DFT results

Task: estimate the DFT (PBE) result for CrNi (space group P4/mmm).
Answer: site magnetic moment (max.) 1.80 μ_B, magnetization 0.00 T, absolute value of the spin polarization at EF 0.0 % and energetic preference for ferromagnetism over the lowest-lying alternative ordering -89 meV per magnetic atom

Task: estimate the r2SCAN meta-GGA result for Ce1 F6 Rb3 (space group Fm-3m).
Answer: site magnetic moment (max.) 0.93 μ_B, magnetization 0.05 T and energetic preference for ferromagnetism over the lowest-lying alternative ordering 0.0 meV per magnetic atom

Task: estimate the r2SCAN meta-GGA result for Mn3Fe2B2 (space group Amm2).
Answer: site magnetic moment (max.) 3.14 μ_B, magnetization 0.00 T, absolute value of the spin polarization at EF 0.0 % and energetic preference for ferromagnetism over the lowest-lying alternative ordering -26 meV per magnetic atom

Task: estimate the DFT (PBE) result for Co4 Cu1 Mn4 Sn1 (space group R-3m).
Answer: site magnetic moment (max.) 3.07 μ_B, magnetization 1.57 T, absolute value of the spin polarization at EF 25 % and energetic preference for ferromagnetism over the lowest-lying alternative ordering 49.8 meV per magnetic atom

Q: What does r2SCAN+U+rVV10 give for Fe3(HPO4)2(OH)5·2H2O (space group P1)?
A: The site magnetic moment (max.) is 4.03 μ_B, the magnetization is 0.00 T and the energetic preference for ferromagnetism over the lowest-lying alternative ordering is -64 meV per magnetic atom.

Q: What does r2SCAN+U give for MnSb2F12 (space group R-3)?
A: The site magnetic moment (max.) is 4.29 μ_B, the magnetization is 0.00 T and the energetic preference for ferromagnetism over the lowest-lying alternative ordering is -1.2 meV per magnetic atom.

Task: estimate the r2SCAN meta-GGA result for CrAlP2 (space group I-42d).
Answer: site magnetic moment (max.) 2.83 μ_B, magnetization 0.43 T, absolute value of the spin polarization at EF 100 % and energetic preference for ferromagnetism over the lowest-lying alternative ordering 83 meV per magnetic atom

Q: What does r2SCAN+U give for Cs2 F8 Ni1 Pd1 (space group P4/mmm)?
A: The site magnetic moment (max.) is 1.61 μ_B, the magnetization is 0.00 T and the energetic preference for ferromagnetism over the lowest-lying alternative ordering is -34.9 meV per magnetic atom.

Task: estimate the r2SCAN+rVV10 result for Ca1 Ir1 O6 Sc1 (space group P21).
Answer: site magnetic moment (max.) 0.62 μ_B, magnetization 0.00 T, absolute value of the spin polarization at EF 0.0 % and energetic preference for ferromagnetism over the lowest-lying alternative ordering -13 meV per magnetic atom

Q: What does r2SCAN+U give for Cu1 Fe1 O5 Sr2 (space group P4/mmm)?
A: The site magnetic moment (max.) is 3.69 μ_B, the magnetization is 0.00 T and the energetic preference for ferromagnetism over the lowest-lying alternative ordering is -148.5 meV per magnetic atom.

Q: What does r2SCAN+U give for Ca1 Ni1 O6 Se2 (space group C2/c)?
A: The site magnetic moment (max.) is 1.70 μ_B, the magnetization is 0.00 T and the energetic preference for ferromagnetism over the lowest-lying alternative ordering is -1.3 meV per magnetic atom.

Task: estimate the r2SCAN meta-GGA result for Cu1 Ni2 O3 (space group I4/mmm).
Answer: site magnetic moment (max.) 1.56 μ_B, magnetization 0.00 T and absolute value of the spin polarization at EF 0.0 %

Task: estimate the r2SCAN+U result for K6 Lu5 O12 V1 (space group P-3m1) (remark: the magnetic order is undecided).
Answer: site magnetic moment (max.) 1.66 μ_B, magnetization 0.07 T and energetic preference for ferromagnetism over the lowest-lying alternative ordering 0.0 meV per magnetic atom

Q: What does r2SCAN meta-GGA give for Ag2 Fe4 S5 Se2 (space group C2)?
A: The site magnetic moment (max.) is 3.36 μ_B, the magnetization is 0.00 T and the energetic preference for ferromagnetism over the lowest-lying alternative ordering is -506 meV per magnetic atom.

Task: estimate the r2SCAN meta-GGA result for Co2GaAl (space group Fm-3m).
Answer: site magnetic moment (max.) 0.69 μ_B, magnetization 0.00 T, absolute value of the spin polarization at EF 0.0 % and energetic preference for ferromagnetism over the lowest-lying alternative ordering -33 meV per magnetic atom

Task: estimate the r2SCAN+rVV10 result for KMnP (space group P4/nmm).
Answer: site magnetic moment (max.) 3.88 μ_B, magnetization 0.00 T and energetic preference for ferromagnetism over the lowest-lying alternative ordering -472 meV per magnetic atom
Experiment gives it an ordered moment of 3.96 μB (powder, for Mn, 12 K, neutron diffraction).

Task: estimate the r2SCAN+U+rVV10 result for Cl4 Co1 Cs1 (space group P4/mmm).
Answer: site magnetic moment (max.) 2.29 μ_B, magnetization 0.14 T, absolute value of the spin polarization at EF 69 % and energetic preference for ferromagnetism over the lowest-lying alternative ordering 23 meV per magnetic atom

Task: estimate the r2SCAN+U+rVV10 result for KFeCl4 (space group P1).
Answer: site magnetic moment (max.) 3.90 μ_B, magnetization 0.00 T and energetic preference for ferromagnetism over the lowest-lying alternative ordering -3.8 meV per magnetic atom

Q: What does r2SCAN+U give for K4 Ni3 O7 (space group C2)?
A: The site magnetic moment (max.) is 0.81 μ_B, the magnetization is 0.00 T and the energetic preference for ferromagnetism over the lowest-lying alternative ordering is -7.5 meV per magnetic atom.

Q: What does r2SCAN+U give for Ba2 Co2 O5 (space group Cc)?
A: The site magnetic moment (max.) is 2.66 μ_B, the magnetization is 0.00 T and the energetic preference for ferromagnetism over the lowest-lying alternative ordering is -177.2 meV per magnetic atom.

Q: What does r2SCAN meta-GGA give for Mn3SbTe2 (space group P63/mmc)?
A: The site magnetic moment (max.) is 4.31 μ_B, the magnetization is 0.33 T, the absolute value of the spin polarization at EF is 83 % and the energetic preference for ferromagnetism over the lowest-lying alternative ordering is -73 meV per magnetic atom.

Q: What does r2SCAN+U give for Ba1 Mn2 O5 Y1 (space group P4/nmm)?
A: The site magnetic moment (max.) is 3.88 μ_B, the magnetization is 0.00 T, the absolute value of the spin polarization at EF is 0.0 % and the energetic preference for ferromagnetism over the lowest-lying alternative ordering is -76 meV per magnetic atom.
In experiments on it, the ordered moment is 3.91 μB (for Mn, powder neutron diffraction) and the saturation moment per atom is 0.1056 μB (powder, magnetization).

Task: estimate the r2SCAN meta-GGA result for Co2 Li1 Ti1 (space group Fm-3m) (remark: the magnetic order is undecided).
Answer: site magnetic moment (max.) 0.74 μ_B, magnetization 0.00 T, absolute value of the spin polarization at EF 0.0 % and energetic preference for ferromagnetism over the lowest-lying alternative ordering -1 meV per magnetic atom

Task: estimate the r2SCAN meta-GGA result for Gd1 O1 P1 Ru1 (space group P4/nmm).
Answer: site magnetic moment (max.) 6.85 μ_B, magnetization 0.00 T, absolute value of the spin polarization at EF 0.0 % and energetic preference for ferromagnetism over the lowest-lying alternative ordering -6 meV per magnetic atom